{"formula": "FePt", "sg": "R-3m", "xc": "revPBE", "magnetic moment [μB per atom]": 1.57, "lab value": "FePt (P4/mmm): saturation moment per atom = 1.7 μB (magnetization)"}